alpha-lithium iridate
functional: B3LYP
bulk modulus B_0: 125 GPa
experiment: bulk modulus 106 GPa (single crystal, synchrotron single-crystal XRD to 3.8 GPa)

BaIn2O4 (space group P2_1/c, no. 14), on the r2SCAN structure
functional: r2SCANh
calculated direct band gap: 2.60 eV
experiment: band gap 2.8 eV (monoclinic, powder, diffuse reflectance)

CoGa3 (space group P4_2/mnm, no. 136)
functional: r2SCAN
cohesive energy (E_c): 3.50 eV/atom

CeMoO4Cl (space group Pc, no. 7)
functional: RPBE
calculated direct band gap: 0.24 eV

Sc5Pb3 (space group P6_3/mcm, no. 193)
functional: PBEsol
lattice parameter along the a axis: 8.446 angstrom
unit cell dimension c: 6.103 angstrom
experiment: a = 8.467, c = 6.158 Å (diffraction)

orthorhombic BaBr2 (space group Pnma)
functional: HSE06+D3
calculated direct band gap: 5.32 eV

delafossite copper(I) chromite
functional: MS2
remark: in its own antiferromagnetic order
magnetization M: 0.00 μB/atom

rhombohedral dibismuth tritelluride
functional: MS2
elastic modulus C33: 9.8 GPa
elastic modulus C44: 12.6 GPa
elastic modulus C66: 22.4 GPa
experiment: C33 47.7 GPa (280 K, ultrasound), C44 27.4 GPa (at room temperature, on a single crystal), C66 23.35 GPa (single crystal, 300 K, sound velocity)

Na2Be4(B2O5)(BO3)2 (space group P1, no. 1)
functional: PBEsol
heat of formation: -2.55 eV/atom

stephanite (Ag5SbS4)
functional: vdW-DF3-opt2
lattice parameter along the a axis: 7.808 angstrom
cell length b: 12.304 angstrom
unit cell dimension c: 8.573 angstrom
experiment: a = 7.84, b = 12.47, c = 8.54 Å (diffraction, on the paper's own axes)

LiH (space group Fm-3m)
functional: revPBE+D3
ν_TO(Γ): 755 cm-1
experiment: zone-centre TO phonon 584 cm⁻¹ (table mostly at 300 K)

brucite Mg(OH)2 (space group P-3m1)
functional: r2SCAN0
mean atomic volume: 7.9 Å3/atom
experiment: volume 8.20 Å³/atom (diffraction)

orthorhombic yttrium(III) fluoride
functional: r2SCAN
mean atomic volume: 12.0 Å3/atom
experiment: volume 11.95 Å³/atom (diffraction)

strontium iron arsenide (space group I4/mmm, no. 139)
functional: B3LYP
heat of formation: -0.68 eV/atom

rock-salt RbCl (space group Fm-3m)
functional: r2SCANh
remark: without LO-TO splitting
highest optical phonon frequency at Γ: 117 cm-1
experiment: RbCl (Fm-3m): highest zone-centre phonon 118 cm⁻¹ (film, far-infrared transmission)

Zn4Si2O7(OH)2·H2O (space group Imm2, no. 44)
functional: AM05
lattice parameter along the a axis: 8.462 angstrom
cell length b: 10.754 angstrom
unit cell dimension c: 5.096 angstrom
experiment: a = 8.37, b = 10.722, c = 5.118 Å (orthorhombic hemimorphite, single crystal, single-crystal X-ray diffraction, on the paper's own axes)

ZrW2O8 (space group P213)
functional: r2SCAN+D4
elastic modulus C33: 155 GPa
elastic modulus C44: 26.7 GPa
elastic modulus C66: 26.7 GPa
experiment: C44 26.2 GPa (alpha, cubic, single crystal, 300 K, pulse-echo ultrasound)

caesium manganese bromide (space group P6_3/mmc, no. 194)
functional: PBEsol
mean atomic volume: 31.1 Å3/atom
experiment: volume 32.76 Å³/atom (diffraction)

double perovskite Ca2AlNbO6
functional: r2SCAN
remark: of the electrons alone, at long wavelengths
refr. index: 2.06
refractive index anisotropy (Δn): 0.0162

c-trihafnium tetranitride
functional: LDA
elastic modulus C33: 501 GPa
elastic modulus C44: 157 GPa
elastic modulus C66: 157 GPa

hexagonal erbium disilicide
functional: HSE06
mean atomic volume: 18.5 Å3/atom

hexagonal yttrium monoaluminate (space group P6_3/mmc, no. 194)
functional: PBE
lattice parameter along the a axis: 3.478 angstrom
unit cell dimension c: 11.458 angstrom
experiment: a = 3.678, c = 10.52 Å (hexagonal)

Ba6Al4(B6O13)(B6O14)(BO3)2 (space group P-1, no. 2), on the r2SCAN structure
functional: HSE06 with spin-orbit coupling
calculated direct band gap: 6.29 eV

Zr2SnC MAX phase (space group P63/mmc)
functional: BLYP
heat of formation: -0.70 eV/atom

H-form phosphoric anhydride
functional: BLYP
mean atomic volume: 20.8 Å3/atom
experiment: volume 14.59 Å³/atom (diffraction)

manganosite (manganous oxide)
functional: HSE06
mean atomic volume: 10.8 Å3/atom
experiment: volume 10.99 Å³/atom (diffraction)

Ti2AlN (space group P6_3/mmc, no. 194)
functional: r2SCAN+rVV10
lattice parameter along the a axis: 2.970 angstrom
unit cell dimension c: 13.601 angstrom
experiment: a = 2.999, c = 13.65 Å

neighborite (sodium magnesium trifluoride)
functional: HSEsol
calculated direct band gap: 9.35 eV

LHO pyrochlore
functional: HSEsol
remark: the highest of several
ν_LO(Γ): 667 cm-1

NaLuS2 (space group R-3m)
functional: r2SCAN+D3
lattice parameter along the a axis: 3.863 angstrom
unit cell dimension c: 19.610 angstrom
experiment: a = 3.885, c = 19.87 Å (α-NaFeO2 type, X-ray diffraction)

orthorhombic gadolinium scandium oxide, on the r2SCAN structure
functional: TASK
calculated band-gap energy: 5.38 eV

orthorhombic elemental iodine
functional: HSE06
calculated direct band gap: 2.17 eV
experiment: band gap 1.3 eV